Simulation summary

Q: What does PBEsol give for GaLiS2 (space group Pmn2_1, orthorhombic)?
A: The enthalpy of formation is -0.94 eV atom⁻¹.

Task: estimate the HSE06 result for the (11-20) surface of ScAl3N4 (space group P3m1) (8.0 Å film).
Answer: calculated Eg 3.57 eV

Task: estimate the rSCAN result for Mg3P2 (space group Pn-3m, cubic).
Answer: cell volume per atom 21.5 Å3/atom
As measured, it has a volume of 20.75 Å³/atom (diffraction).

Task: estimate the PBEsol result for TiHfS4 (space group Pc, monoclinic) (remark: doubtful: it includes the strain energy of another functional's geometry).
Answer: enthalpy of formation -1.37 eV atom⁻¹

Task: estimate the HSE06@PBE result for the SnSiO4(010) surface (space group Cmmm, orthorhombic) (6.5 Å film).
Answer: calculated Eg 3.18 eV

Task: estimate the PBE result for the Ag2Ni5(100) surface (space group C2/m, monoclinic) (15.3 Å film).
Answer: mean NN distance 2.470 Å, distance between the top and bottom atomic planes of the slab 14.17 Å and smallest interatomic separation 2.342 Å

Task: estimate the r²SCAN result for Zn substituting for Cu in SrCu2As2 (space group I4/mmm) (1 in 10).
Answer: substitutional energy 0.01 eV

Task: estimate the PBE+D3(BJ) result for a sheet of HfSn2SSe5 (space group Cm) (2 layers) (remark: doubtful).
Answer: E_vac − E_VBM 5.78 eV

Q: What does PBE give for the (101) facet of tetrataenite (FeNi) (4.1 Å film)?
A: The mean NN distance is 2.422 Å, the distance between the top and bottom atomic planes of the slab is 2.026 Å and the smallest interatomic separation is 2.413 Å.

Task: estimate the vdW-DF result for a 2D form of GeBiSbTe4 (space group R3m, rhombohedral) (2 layers) (remark: doubtful: so small a gap may close between the k-points).
Answer: calculated Eg 0.04 eV
In the lab, bulk GeBiSbTe4 (trigonal, R-3m) shows a band gap of 0.2 eV.

Task: estimate the optB88-vdW result for the beta-NaFeO2-type MgSiN2(010) surface (16.2 Å film).
Answer: E_vac − E_VBM 5.59 eV

Q: What does PBEsol give for the Al6Co(100) surface (space group C2/m, monoclinic) (4.3 Å film)?
A: The work function φ is 4.31 eV.

Task: estimate the LDA result for a 2D form of NbSSe (space group R3m, rhombohedral) (4 layers).
Answer: near-Fermi-level density of states (DOS, window half-width ≈ 0.2 eV) 0.901 states/eV per atom

Task: estimate the r²SCAN result for a 2D form of tetradymite-type Bi2Te2Se (2 layers).
Answer: calculated smallest direct gap 0.846 eV
As measured, Bi2Te2Se (R-3m) has a band gap of 0.3 eV (n-type).

Task: estimate the PBEsol result for a (110)-oriented slab of SnSeS (about 8 Å thick ({100} on the underlying cubic axes), with O for the outermost S).
Answer: electron affinity 5.23 eV

Task: estimate the PBEsol result for a neutral Ti monovacancy (15-fold site) in Sn3Ti5 (space group P6_3/mcm, hexagonal) (32-atom cell).
Answer: average outward relaxation of the first-neighbor shell around the defect 0.004 Å and max. displacement of host atoms 0.302 Å